Calculated properties

1. Ga4TeSeS2, sheet: PET-OMAD-S (machine-learned potential) E_form -0.52 eV/atom
2. spinel Ga2ZnO4: GGA-PBEsol cell parameter a 8.352 angstrom [experiment: a = 8.34 Å (H1_1 (spinel type), diffraction)]
3. AgSrSF (P4/nmm, No. 129), (100) facet, film 8.1 angstroms in thickness: r²SCAN ionization energy 3.95 eV
4. PdTeSe (P2_1/c, No. 14), (010) facet, film 6.4 angstroms in thickness: r²SCAN near-Fermi-level density of states (DOS, window half-width ≈ 0.2 eV) 0.435 states/eV per atom
5. Hf5S6Se4 (P3m1), Zr substituting for Hf (site 4 of 5), 1 in 15: PET-OMat-S+D3(BJ) (machine-learned potential) energy of substitution 0.09 eV
6. 1T-TiSe2, sheet, 5-layer stack: rev-vdW-DF2 workfunction 5.53 eV
7. Ga2NP (R3m, No. 160), sulfur substituting for nitrogen, sublattice concentration 1/7: rSCAN near-Fermi-level density of states (DOS, window half-width ≈ 0.4 eV) 0.095 states/eV per atom
8. ordered GaAs0.75Sb0.25 (R3m, No. 160): r²SCAN cell parameter a 4.095 angstrom, c-axis lattice parameter 40.11 angstrom
9. epsilon-FeSi (P213), (001) surface, 11.1 Å film: r2SCAN+rVV10 (remark: doubtful) workfunction 4.66 eV
10. beta-Si3N4 (P63/m): WC average volume per atom 10.6 Å3/atom [experiment: volume 10.39 Å³/atom (200 K, diffraction)]
11. Al2CO (P-6m2, No. 187): r²SCAN cell parameter a 3.443 angstrom, c-axis lattice parameter 4.051 angstrom
12. Mo2WSi6 (C222, No. 21), (001) facet, film 6.6 angstroms in thickness: MACE-MPA-0 (machine-learned potential) E_surf 2.02 J/m2
13. rock-salt SnTe (Fm-3m), (001) surface, 12.5 Å film: rSCAN ionization energy 4.04 eV
14. HfZrC2 (R-3m), (10-10) surface, 4.7 Å film: GGA-PBEsol near-Fermi-level density of states (DOS, window half-width ≈ 0.2 eV) 0.869 states/eV per atom
15. ZrC, (001) film, slab thickness of about 12 Å: GGA-PBEsol near-Fermi-level density of states (DOS, window half-width ≈ 0.2 eV) 0.170 states/eV per atom
16. pyrolusite (MnO2): GGA-PBEsol (remark: not the ground state) net magnetization 0.99 μ_B/atom
17. ordered Zr0.5Ti0.5Se2 (P2/m, No. 10), sheet, 2-layer stack: LDA (VWN) (remark: doubtful) near-Fermi-level density of states (DOS, window half-width ≈ 0.2 eV) 0.182 states/eV per atom
18. MoPtO4 (Cmmm, No. 65), neutral vacant oxygen site (next to 1 Mo and 2 Pt), 24-atom supercell, elemental reference states: GGA-PBEsol formation enthalpy 2.22 eV
19. wurtzite MgO (P63mc), neutral O interstitial, 36-atom cell, O-rich: GGA-PBEsol formation enthalpy 1.35 eV
20. rutile MgF2, antimony substituting for magnesium, 1-in-8 doping, with +1.5% equibiaxial strain parallel to (001): AM05 energy of substitution 7.27 eV
21. InAl2N3 (Cmc2_1, No. 36), sulfur substituting for nitrogen (3-fold site), sublattice concentration 1/18: r²SCAN calculated largest eigenvalue gap in the neighborhood of the Fermi level 2.399 eV, calculated occupied-unoccupied gap 0.000 eV
22. Al2BiLaO6 (I-42m, No. 121), (100) facet, film 10.7 angstroms in thickness: HSE06@PBE ionization energy 6.99 eV
23. B2NP (R3m), (11-20) surface, 4.3 Å film: GGA-PBEsol average nearest-neighbor distance 1.610 angstrom, slab thickness between the outermost nuclei 3.602 angstrom, minimum nearest-neighbour distance 1.447 angstrom
24. Ga3Fe (P4_2/mnm, No. 136), (001) facet, film 9.7 angstroms in thickness: GGA-PBEsol (remark: doubtful) average nearest-neighbor distance 2.379 angstrom, slab thickness between the outermost nuclei 9.455 angstrom, minimum nearest-neighbour distance 2.312 angstrom
25. BiAsN2F2 (C2/c): MACE-MPA-0+D3(BJ) (machine-learned potential) average volume per atom 16.4 Å3/atom
26. ordered GeS0.25Se0.5Te0.25 (R3m, No. 160): vdW-DF2 calculated largest eigenvalue gap in the neighborhood of the Fermi level 0.676 eV, calculated occupied-unoccupied gap 0.676 eV
27. In3Al2P5 (R3m): GGA-PBEsol (remark: doubtful: it includes the strain energy of another functional's geometry) E_form -0.32 eV/atom
28. MoWMgCaO8 (I-4, No. 82): r²SCAN (remark: doubtful: it includes the strain energy of another functional's geometry) excess enthalpy over a mechanical mixture of C2 Ca2WMoO8 and C2 Mg2WMoO8 41.05 meV atom⁻¹
29. Cr3Ag2SeS5Te (P3, No. 143): r²SCAN (remark: doubtful: it includes the strain energy of another functional's geometry) E_form -0.41 eV/atom
30. TiWN2 (P-6m2): GGA-PBE near-Fermi-level density of states (DOS, window half-width ≈ 0.2 eV) 0.215 states/eV per atom, ⟨v_F⟩ 2.443 10⁵ m/s
31. Sn2CuLi (P-3m1, No. 164): GGA-PBE cell parameter a 4.236 angstrom, c-axis lattice parameter 5.506 angstrom, crystallographic density D_x 5.975 g/cm3, average nearest-neighbor distance 2.700 angstrom, minimum nearest-neighbour distance 2.682 angstrom
32. Sb2Te3, sheet: PW91 EA 4.16 eV